Simulation summary

When TlGaTe2 (space group I4/mcm) is calculated with r2SCAN+rVV10, the atomic volume is 30.8 Å³ per atom. In the lab, it shows a volume of 30.48 Å³/atom (diffraction). When orthorhombic Nb36RhSi23 (space group Pmm2) is calculated with DFT (r2SCAN), the density ρ is 7.12 g cm⁻³, the energy relative to competing phases is 45 meV/atom, the atomisation energy per atom is 6.43 eV/atom and the DOS(EF) is 0.55 per eV per atom. We ran DFT (r2SCAN) on orthorhombic Sr3Pd4P4 (space group Pmmm) and found that its E_f is -1.04 eV/atom. When monoclinic Ca3Ga2P4 (space group C2/c) is calculated with r2SCAN+rVV10, the density ρ is 3.21 g cm⁻³, the energy relative to competing phases is -2 meV/atom and the atomisation energy per atom is 4.04 eV/atom. When it is measured, the density is 3.174 g/cm³ (monoclinic, single crystal, 200 K, X-ray density). When orthorhombic HfZnAl (space group Cmmm) is calculated with DFT (r2SCAN), the atomic volume is 17.1 Å³ per atom. When orthorhombic Ag3AsSe4 (space group Pmn21) is calculated with hybrid DFT (HSE06), the atomic volume is 26.4 Å³ per atom. We ran DD-RSH-CAM with spin-orbit coupling on rhombohedral Mg3TeO6 (space group R-3) and found that its calculated DD-RSH-CAM minimum direct gap minus fundamental gap is 0.19 eV. When monoclinic Cu2CdSiO4 (space group Pc) is calculated with DFT (r2SCAN), the E_f is -1.52 eV/atom. When hexagonal Ca2Zn3Ge (space group P-6m2) is calculated with r2SCAN+rVV10, the density ρ is 4.61 g cm⁻³, the energy relative to competing phases is 52 meV/atom, the atomisation energy per atom is 2.67 eV/atom and the DOS(EF) is 0.45 per eV per atom. When the (211) surface of ZrRh (space group Pm-3m) is calculated with DFT (r2SCAN), the surface energy σ is 1.64 J m⁻². We ran spin-polarised G0W0@HSE06 on monoclinic Na2MnGeO4 (space group Pc) (start: HSE06) and found that its height of the lowest empty d state above the conduction band bottom from one-shot GW on top of HSE06 is 3.29 eV. We ran a hydrogen-like model (on r2SCAN's band mass) on an interstitial fluorine atom (F_i) in monoclinic Ca6Ge2O (space group P21/c) (remark: a hydrogen-like estimate) and found that its depth of the donor charge transition level from the CBM is 0.01 eV and its deepest defect level measured from the nearest band edge is 0.01 eV. When tetragonal Sr5Si3 (space group I4/mcm) is calculated with DFT (r2SCAN), the atomic volume is 32.3 Å³ per atom. Experimentally, it has a volume of 32.17 Å³/atom (298 K, diffraction). We ran DFT (r2SCAN) on an interstitial oxygen atom (O_i) in tetragonal TaW7 (space group P4/mmm) and found that its binding energy of a single interstitial O atom is 0.29 eV, its relaxation volume Ω_rel of an interstitial oxygen atom is 9.5 Å³ and its ΔM_tot of the cell on adding one O atom is 0.00 Bohr magnetons. When monoclinic Na5P3O10 (space group C2/c) is calculated with r2SCAN+rVV10, the bulk elastic modulus is 47 GPa. When monoclinic Mn2VO5 (space group C2/c) is calculated with r2SCAN+rVV10, the bulk elastic modulus is 117 GPa. When the (1 0 0) face of cubic AgTaF6 (space group Fm-3m) is calculated with DD-RSH-CAM, as a correction to r2SCAN+rVV10, the DD-RSH-CAM ionization potential is 11.34 eV and the electron affinity (EA) from the DD-RSH-CAM hybrid functional is 1.56 eV. We ran DFT (r2SCAN) on the (10-14) surface of HfTiC2 (space group R-3m) (remark: on (10−14), C next to Hf, H to C) and found that its r²SCAN co-adsorption energy of adjacent CH4 fragments is 0.62 eV. We ran r2SCAN+rVV10 on the (102) surface of CdZnSn2As4 (space group I-4) and found that its semi-local DFT electron affinity (EA) is 4.73 eV and its depth of the valence band maximum below the vacuum level in semilocal DFT is 5.02 eV. We ran hybrid DFT (HSE06) on trigonal KGeIO6 (space group P312) and found that its calculated band-gap energy is 4.73 eV. When a neutral nitrogen vacancy defect (Vac_N) in monoclinic ScZr5N6 (space group C2/m) is calculated with DFT (r2SCAN), the vacancy-induced change in total magnetic moment is 0.00 Bohr magnetons. When the (1 0 0) face of eta-Ti4Zn2N is calculated with r2SCAN+rVV10, the surface energy σ is 2.38 J m⁻². We ran DD-RSH-CAM, as a correction to r2SCAN on the (0 0 1) face of triclinic NaC5H2O5N3·2H2O (space group P-1) (remark: a learned potential puts a cut that couldn't be used 0.06 J/m² lower) and found that its E_vac − E_VBM (DD-RSH-CAM, lowest-energy surface) is 8.22 eV and its electron affinity (EA) from the DD-RSH-CAM hybrid functional is 2.69 eV. We ran r2SCAN+rVV10 on Li2SrBi2 (space group P4/nmm) and found that its density ρ is 6.48 g cm⁻³, its energy relative to competing phases is 11 meV/atom, its atomisation energy per atom is 2.82 eV/atom and its DOS(EF) is 0.28 per eV per atom. We ran r2SCAN+U on the (0 1 0) face of orthorhombic MgV2O5 (space group Cmcm) (on: cation) and found that its adsorption energy E_ads of H2O on a surface metal or metalloid cation is -1.70 eV, its adsorption energy E_ads of NH3 on a surface metal or metalloid cation is -1.68 eV and its ΔΔE_ads(H2O − NH3) at a metal/metalloid ion site is -0.02 eV. When chalcopyrite CuInS2 (space group I-42d) is calculated with HSE06+D3, the E_f is -0.62 eV/atom. In experiments on it, the formation enthalpy is -222 kJ/mol (give or take 0.034, from 902 to 1,110 K, by Knudsen-cell mass spectrometry). When 1T-RhTe2 (space group P-3m1) is calculated with r2SCAN+rVV10, the density ρ is 8.26 g cm⁻³, the energy relative to competing phases is 38 meV/atom, the atomisation energy per atom is 4.05 eV/atom and the DOS(EF) is 0.53 per eV per atom. Measurements on it find a density of 8.26 g/cm³ (X-ray density). When MgCdZn2Te4 (space group I-42m) is calculated with r2SCAN+rVV10, the relative area of the {001} form in the equilibrium morphology is 3.7 %. When the (1 0 -1) face of monoclinic ScMo2O6 (space group P21/c) is calculated with DFT (r2SCAN), the WF is 5.27 eV. We ran DFT (r2SCAN) on orthorhombic Bi2TiO5 (space group Cmc21) and found that its magnetic moment per atom is 0.00 μB per atom. When In24SnSi23O72 (space group P312) is calculated with hybrid DFT (HSE06), the calculated band-gap energy is 4.26 eV. We ran r2SCAN+rVV10 on the (1 0 -1) face of monoclinic P4O3S6 (space group P21/m) and found that its surface energy σ is 0.15 J m⁻².